At the PBEsol level, Sr2ScBiO6 in C2/c (remark: doubtful) shows a directionally averaged hole effective mass (harmonic mean) of 1.538 m₀.
At the PBE level, SnSiC2 in P3m1 (lattice parameters set to PbSiC2 values) shows a directionally averaged hole effective mass (harmonic mean) of 0.387 m₀.
According to PBE, NaAgCl2 in P3m1 (remark: doubtful) has a directionally averaged hole effective mass (harmonic mean) of 1.146 m₀.
According to PBEsol, Al3B5N8 in Cm (-2% uniaxial strain along [100]) has a directionally averaged hole effective mass (harmonic mean) of 0.751 m₀, an energy relative to the unstrained structure of 4.948 meV/atom and a σ_uniaxial (tensile > 0) of -10.46 GPa.
According to PBEsol, Hf2TiSnO8 in Immm has a directionally averaged hole effective mass (harmonic mean) of 1.845 m₀.
At the GLLB-SC level, Hf3PtS8 in R-3m shows a directionally averaged hole effective mass (harmonic mean) of 0.707 m₀.
According to PBEsol, ScCdInO4 in R3m has a directionally averaged hole effective mass (harmonic mean) of 2.141 m₀.
According to r2SCAN, Sc3YAl2N6 in Cm has a directionally averaged hole effective mass (harmonic mean) of 0.664 m₀.
According to r2SCAN+rVV10, InAlO3 in R3m (-2% biaxial strain in the (11-20) plane) (remark: doubtful) has a directionally averaged hole effective mass (harmonic mean) of 1.591 m₀.
According to revTPSS, rock-salt RbBr (at 1 GPa) has a directionally averaged hole effective mass (harmonic mean) of 1.438 m₀.
According to PBE, Sc2Al3BN6 in P3m1 (lattice parameters set to Ga2Al3BN6 values) has a directionally averaged hole effective mass (harmonic mean) of 1.093 m₀.
At the PBE+D3(BJ) level, W3MoS8 in Imm2 shows a directionally averaged hole effective mass (harmonic mean) of 0.659 m₀.
At the r2SCAN+rVV10 level, Pb2OF2 in C2/m (on the lattice of Sn2OF2) (remark: doubtful) shows a directionally averaged hole effective mass (harmonic mean) of 1.010 m₀.
At the PBE level, Sn3GeO8 in C2/m (-2.4% strain applied along the [010] axis) shows a directionally averaged hole effective mass (harmonic mean) of 1.484 m₀.
According to PBEsol+U, HfSiO4 in Cmmm has a directionally averaged hole effective mass (harmonic mean) of 1.646 m₀.
At the WC level, Ta3SbN4O4 in Cm shows a directionally averaged hole effective mass (harmonic mean) of 1.277 m₀.
According to PBE+D3(BJ), MgZn7O8 in Cm (+1% strain applied along the [100] axis) has a directionally averaged hole effective mass (harmonic mean) of 0.598 m₀, an energy relative to the unstrained structure of 0.411 meV/atom and a σ_uniaxial (tensile > 0) of 1.166 GPa.
According to rev-vdW-DF2, AlB3N3P in Imm2 has a directionally averaged hole effective mass (harmonic mean) of 0.556 m₀.
At the LAK level, HfTi3S8 in P-4m2 shows a directionally averaged hole effective mass (harmonic mean) of 0.352 m₀.
According to LAK, HfTi2SiO8 in Pmmm has a directionally averaged hole effective mass (harmonic mean) of 2.355 m₀.
At the PBE level, Li8BaSrB4O12 in Cmmm shows a directionally averaged hole effective mass (harmonic mean) of 2.371 m₀.
At the PBEsol level, Pb3Hf2SnO9 in Cm (remark: doubtful) shows a directionally averaged hole effective mass (harmonic mean) of 0.899 m₀.
At the LDA level, Na3In2CoO6 in C2/m (remark: doubtful) shows a directionally averaged hole effective mass (harmonic mean) of 5.411 m₀.
At the PBE level, SnSi2O6 in C222 ((100) biaxial strain, ε_∥ = +3%, ε_⊥ = 0) (remark: doubtful) shows a directionally averaged hole effective mass (harmonic mean) of 2.350 m₀.
According to r2SCAN, TiWO5 in Pm (ε_biax = -1% in the (001) plane) has a directionally averaged hole effective mass (harmonic mean) of 1.884 m₀, an energy relative to the unstrained structure of 3.741 meV/atom and an average of the two in-plane principal stresses (tension taken as positive) of -4.836 GPa.
According to PBEsol, LiAuRe2O8 in I-4 (remark: doubtful) has a directionally averaged hole effective mass (harmonic mean) of 2.016 m₀.
According to LDA, LiNa2CuSe2 in P-6m2 (remark: doubtful) has a directionally averaged hole effective mass (harmonic mean) of 0.175 m₀.
According to PBE+D3(BJ), Mo2S3Se in P3m1 (+3.6% strain applied along the [1-100] axis) has a directionally averaged hole effective mass (harmonic mean) of 0.705 m₀, an energy relative to the unstrained structure of 13.54 meV/atom and a σ_uniaxial (tensile > 0) of 6.729 GPa.
At the LDA level, ScGa2AlS6 in R3 shows a directionally averaged hole effective mass (harmonic mean) of 0.963 m₀.
According to PBEsol, K2MnS2 in Ibam (-0.8% uniaxial strain along [100]) has a directionally averaged hole effective mass (harmonic mean) of 0.932 m₀, a maximum atom-resolved spin moment of 4.057 μB, an energy relative to the unstrained structure of 0.181 meV/atom and a σ_uniaxial (tensile > 0) of -0.183 GPa. As measured, unstrained K2MnS2 (orthorhombic K2MnS2 type, Ibam) has an ordered moment of 2.279 μB (single crystal, for Mn, 4 K, single-crystal neutron diffraction).
At the GFN1-xTB (tight binding) level, columbite TiO2 ((100) biaxial strain, ε_∥ = +1.5%, ε_⊥ = 0) shows a directionally averaged hole effective mass (harmonic mean) of 1.189 m₀, an energy relative to the unstrained structure of 4.589 meV/atom and an average of the two in-plane principal stresses (tension taken as positive) of 5.153 GPa. In the lab, unstrained TiO2 (anatase, I41/amd) shows a hole mass of 0.8 m_e.
At the PBEsol level, CaPbZr2O6 in I-42m (lattice parameters set to SrPbZr2O6 values) shows a directionally averaged hole effective mass (harmonic mean) of 1.347 m₀.